Simulation summary

With DFT-PBEsol, we obtain for B₂N₂Zn (No. 164) a net magnetic moment of 0.0 μB per atom.

Calculations on AsNbTi₂ (No. 131) with DFT-r2SCAN yield a volume of 16 Å³ per atom.

Calculations on Al₇Zn (No. 225) (compare: elements) with BEEF-vdW yield a formation energy in BEEF-vdW of 0.020 eV per atom and a spread of the formation energy over BEEF-vdW's ensemble of 0.005 eV per atom.

Calculations on Cu₂HgLu₂Se₅ (No. 160) with a calculation of effective masses (r2SCAN on HSE06's structure, without spin-orbit coupling) yield a mean hole mass of 0.981 mₑ, a density-of-states mass of the electrons of 0.167 mₑ, an electron mass in the lightest direction of 0.156 mₑ, an electron mass in the heaviest direction of 0.238 mₑ, an electrons' distance to the next band at their edge of 0.63 eV and a density-of-states mass of the holes of 1.754 mₑ.

With DD-RSH-CAM with spin-orbit coupling, we obtain for Cs₂Se₃ (No. 36) a computed band gap of 2.4 eV.

With DFT-r2SCAN, we obtain for Al₃B₆Co₈ (No. 65) a volume of 9 Å³ per atom.

Calculations on BaFN (No. 12) with isotropic Eliashberg theory in PBEsol yield a superconducting temperature by isotropic Eliashberg theory of 0.0 K.

With DFT-r2SCAN, we obtain for KTaW2O9 (P3m1) a formation energy of -2.5 eV per atom.

With r2SCAN+rVV10, we obtain for AlO₄P (No. 220) a volume of 15 Å³ per atom. In the lab, AlO4P (P3121) shows a volume of 12.89 Å³/atom (diffraction).

Calculations on HoCuAs2 (P4/nmm) with DFT-r2SCAN yield a density of 8.54 g/cm³, an energy above competing phases of -23 meV/atom and a states at Fermi level of 0.19 per eV per atom.

With DFT-HSE06, we obtain for perovskite N₃TaTh a computed least direct gap of 0.90 eV.

Calculations on IO₅Pa (No. 33) with DFT-PBEsol yield a density of 7.73 g/cm³.